Crystal, Symmetry, System, Theory, Remark, Result, experiment
low quartz (silica), -, -, DFT-PBE, -, V/N 13.1 Å3/atom, volume 12.55 Å³/atom (diffraction)
Ca3Ag3As2P, P-62m, -, DFT (LDA), doubtful, "C44 50.02 GPa; Poisson's ratio (Voigt–Reuss–Hill average) 0.252; polycrystalline P-wave velocity 4.930 km s⁻¹; speed of sound (shear waves, polycrystal) 2.837 km s⁻¹; θD^el 348.3 K", -
Ca2AuN, Cmcm, "Ti(Ca) center (15-fold site), 6.25% Ti-doped", DFT-PBE, -, calculated E_LUMO − E_HOMO 0.000 eV, -
ordered Hf0.5Zr0.5Se2, C2/m, -, DFT (LDA), doubtful: it includes the strain energy of another functional's geometry, E_f -1.33 eV per atom, -
Sn2Ge3SiN8, C2/m, "neutral V(N) center (next to 1 Ge, 1 Si and 2 Sn), calculated in a cell of 28 atoms", DFT-PBEsol, doubtful, cell spin magnetic moment 0.089 μ_B; maximum local spin moment 0.016 μ_B, -
AuCuSn2, Pnnm, "(010) slab, film thickness 10.9 Å", rev-vdW-DF2, -, calculated energy band gap 0.00 eV, -
C49 titanium disilicide, Cmcm, "(001) slab, film thickness 3.6 Å", DFT (LDA), doubtful: it includes the strain energy of another functional's geometry, specific surface energy 2.04 J/m², -
orthorhombic zinc germanium nitride, Pna21, "(100) slab, film thickness 10.9 Å", DFT-PBEsol, -, electron affinity 4.51 eV, -